At the LAK level, Mg4ZrSnO8 [P2/m] (+1.5% biaxial strain in the (001) plane) shows a calculated band gap of 4.37 eV.

According to GGA-PBEsol, CdPb2SeTe2 [P3m1] (remark: without LO-TO splitting) has a highest phonon wavenumber at q = 0 (without LO–TO splitting) of 146 1/cm.

According to MACE-MPA-0 (machine-learned potential), IrCoSi2 [Pmc21] has an incompressibility of 187 GPa.

According to PET-MAD-S 1.6 (machine-learned potential), Pt4Pb7Sb [R3] has an E_form of -0.22 eV atom⁻¹.

At the GGA-PBE level, AgSbSeTe [P3m1] (biaxially strained by +1% in the (0001) plane) (remark: without LO-TO splitting) shows a highest phonon wavenumber at q = 0 (without LO–TO splitting) of 142 1/cm.

At the GGA-PBE level, In4GaAlP6 [Pm] shows a shortest P nearest-neighbour distance of 2.397 Å and a longest center-to-vertex distance in the P coordination polyhedron of 2.586 Å.

According to r2SCAN+D3(BJ)-ATM, Ta2CN [P3m1] (biaxially strained by -2% in the (0001) plane) has a cell volume per atom of 13.1 Å³/atom.

At the MACE-MPA-0 (machine-learned potential) level, Na2CdSnS4 [I-42m] (remark: without LO-TO splitting) shows a highest phonon wavenumber at q = 0 (without LO–TO splitting) of 355 1/cm.

At the GGA-PBE level, a two-dimensional structure of Ge2NBr (constrained to the Ge2NI lattice) (remark: without LO-TO splitting) shows a highest phonon wavenumber at q = 0 (without LO–TO splitting) of 685 1/cm.

According to GGA-PBEsol, a two-dimensional structure of In3SbTe6 (constrained to the Bi3SbTe6 lattice) (remark: doubtful) has an E_vac − E_VBM of 5.31 eV.

According to GGA-PBEsol, InAu2N [P4/mmm] (remark: doubtful) has a C11 of 188.8 GPa, a C12 of 76.07 GPa, a C13 of 38.82 GPa, a C33 of 57.00 GPa and a C44 of -1.92 GPa.

At the GGA-PBE level, Ga2AlSb3 [Imm2] shows a longest center-to-vertex distance in the Ga coordination polyhedron of 2.693 Å.

According to GGA-PBEsol, SrCu2N2 [P2/m] (biaxially strained by -1.5% in the (010) plane) has a longest center-to-vertex distance in the N coordination polyhedron of 2.028 Å and a strain along the (010) plane normal of 0.906 %.

At the GGA-PBEsol level, Sr2TiRuO6 [I4/m] shows a cell volume per atom of 11.8 Å³/atom.

According to PET-OMAD-S (machine-learned potential), ordered K0.5Na0.5Cl [R-3m] has an E_form of -1.90 eV atom⁻¹.

According to GGA-PBEsol, PrSc3B4O12 [R32] has a volumetric mass density of 3.871 g cm⁻³, a mean distance to the closest neighbouring atom of 1.535 Å, a lattice constant a of 9.803 Å, a c-axis length of 7.901 Å and a ⟨d⟩ from the Pr site to its 6 NNs of 2.430 Å.

At the GGA-PBEsol level, Al2AsP [R3m] (+1.5% biaxial strain in the (11-20) plane, other dimensions held) (remark: without LO-TO splitting) shows a highest phonon wavenumber at q = 0 (without LO–TO splitting) of 423 1/cm.

According to PBEsol+SOC, ordered Hf0.25Zr0.75O2 [P-4m2] (biaxially strained by -2.4% in the (001) plane) has a hole effective mass (harmonic mean over directions) of 1.129 mₑ.

At the MACE-MPA-0 (machine-learned potential) level, W3Mn3B4 [Amm2] (remark: without LO-TO splitting) shows a highest phonon wavenumber at q = 0 (without LO–TO splitting) of 664 1/cm.

According to r²SCAN, NbZrCrN3 [I4mm] (remark: doubtful: it includes the strain energy of another functional's geometry) has an E_form of -1.24 eV atom⁻¹.

According to optB88-vdW, CdI2-type HfS2 (remark: without LO-TO splitting) has a highest phonon wavenumber at q = 0 (without LO–TO splitting) of 327 1/cm. Measurements on it find a highest zone-centre phonon of 337.4 cm⁻¹ (1T, single crystal, 300 K, Raman scattering).

According to PET-OMat-S (machine-learned potential), TaWMo2P4 [Amm2] (biaxially strained by +1% in the (001) plane) has a cell volume per atom of 15.1 Å³/atom.

At the MEAM (force field) level, NiCu [Pmma] shows a cell volume per atom of 11.4 Å³/atom.

At the GGA-PBEsol level, Hf4PtSi3 [Pm] (+4.5% biaxial strain in the (001) plane) shows a density of electronic states g(E) within roughly 0.2 eV on either side of the Fermi level of 0.622 states/eV per atom.

According to GGA-PBEsol, MnWC2 [Amm2] has a lattice constant a of 2.619 Å, a lattice parameter b of 3.768 Å, a c-axis length of 7.268 Å, a volumetric mass density of 12.17 g cm⁻³ and a mean distance to the closest neighbouring atom of 1.785 Å.

According to MACE-MPA-0 (machine-learned potential), ordered Zn2Sn0.5Si0.5O4 [I-4] has an incompressibility of 110 GPa.

According to DFT-LDA, WSiC2 [P63mc] has a cell volume per atom of 11.3 Å³/atom.

At the MACE-MPA-0 (machine-learned potential) level, HfWCGe [R3m] shows a C44 of 45.81 GPa, a ν (Hill average) of 0.329, a longitudinal sound velocity v_l (polycrystalline) of 4.393 km s⁻¹, a v_t (polycrystal) of 2.218 km s⁻¹ and a θ_D from elastic constants of 303.2 K.

According to r²SCAN, KCaWNbO6 [F-43m] has a lattice constant a of 7.936 Å, a volumetric mass density of 6.005 g cm⁻³, a mean distance to the closest neighbouring atom of 2.135 Å, a shortest W nearest-neighbour distance of 1.961 Å and a longest center-to-vertex distance in the W coordination polyhedron of 1.961 Å.

At the GGA-PBE level, 15R-ZnS [R3m] (-1% [1-100] uniaxial strain) shows a cell volume per atom of 20.1 Å³/atom. In experiments on unstrained ZnS (15-layer polytype, R3m), the volume is 19.85 Å³/atom (diffraction).

According to MACE-MPA-0+D3(BJ) (machine-learned potential), Cd2HgZn3Se6 [P3m1] has an incompressibility of 54 GPa.

At the HSE06@PBE level, InGaAl4As6 [C222] (biaxially strained by +1.2% in the (001) plane) shows a calculated band gap of 1.78 eV.